ScTaPd₆ (space group P4/mmm, no. 123), uniaxial [110] strain of -1.5%; DFT (PBEsol); average volume per atom 15 A^3/atom
NaMnAs (space group P4/nmm, no. 129); PET-OMat-S (machine-learned potential); G_Hill 27.62 GPa; modulus of elasticity (Hill average) 67.28 GPa; isotropic Poisson ratio (VRH) 0.218; aggregate compressional wave velocity VP 4.107 km/s; transverse wave speed cT in a polycrystalline solid 2.466 km/s; θD from elastic constants 306.4 K
CeRu₂Si₂ (space group I4/mmm, no. 139), biaxially strained by -0.5% in the (001) plane; DFT (PBE); strain energy 0.889 meV/atom; ⟨σ∥⟩ (tension positive) -1.466 GPa
nickel oxide (NiO) (space group R3̄m, no. 166); DFT (PBEsol); C44 104.5 GPa; maximum site-projected spin moment 1.263 μB; isotropic Poisson ratio (VRH) 0.345; aggregate compressional wave velocity VP 6.787 km/s; transverse wave speed cT in a polycrystalline solid 3.301 km/s; θD from elastic constants 536.0 K; vs measured: ordered moment 2 μB (rhombohedral, for Ni, neutron diffraction), Poisson's ratio 0.28 (single crystal, 298 K, Voigt-Reuss-Hill average of measured pseudocubic elastic constants), longitudinal speed of sound 6.58 km/s (trigonal, single crystal, 296 K, Hill average from single-crystal constants, ultrasonic pulse), transverse speed of sound 3.614 km/s (trigonal, single crystal, 300 K, Hill average from single-crystal constants, ultrasonic pulse), Debye temperature 579.2 K (trigonal, single crystal, 296 K, from elastic constants, ultrasonic pulse)